Simulation summary

hexagonal Sc₅Al (space group P6̄m2, no. 187) by r²SCAN → V/N 23.0 Å^3/atom
monoclinic Li₃₁ZnO(CN₂)₁₅(OH) (space group Cm, no. 8) by r²SCAN+rVV10 → V/N 11.5 Å^3/atom
tetragonal K₂CuGaAs₂ (space group P4₂/m, no. 84) by r²SCAN+rVV10 → V/N 26.8 Å^3/atom
trigonal Al₃₅VN₃₆ (space group P3m1, no. 156) by r²SCAN → V/N 10.4 Å^3/atom
triclinic Bi₄Ge₅OsO₁₈ (space group P1, no. 1) by r²SCANh → V/N 14.8 Å^3/atom
triclinic PtRhSe₂ICl (space group P1̄, no. 2) by rev-vdW-DF2 → V/N 24.7 Å^3/atom
trigonal Ti₄Ir₂N₃ (space group P3̄m1, no. 164) by r²SCAN → V/N 11.3 Å^3/atom
D022 TaAl3 (space group I4/mmm) by r²SCAN+rVV10 → V/N 15.6 Å^3/atom [experiment: volume 15.75 Å³/atom (293 K, diffraction)]
tetragonal Pr₂CoRu₃Si₄ (space group P4̄m2, no. 115) by r²SCAN → V/N 17.0 Å^3/atom
tetragonal B₄As₃P (space group I4̄2m, no. 121) by r²SCAN → V/N 13.2 Å^3/atom
rhombohedral NaLa₄Pd₁₅H (space group R3m, no. 160), treated as non-magnetic by r²SCAN → V/N 17.3 Å^3/atom
La2SbTe (space group R-3m) by DFT-LDA → V/N 32.4 Å^3/atom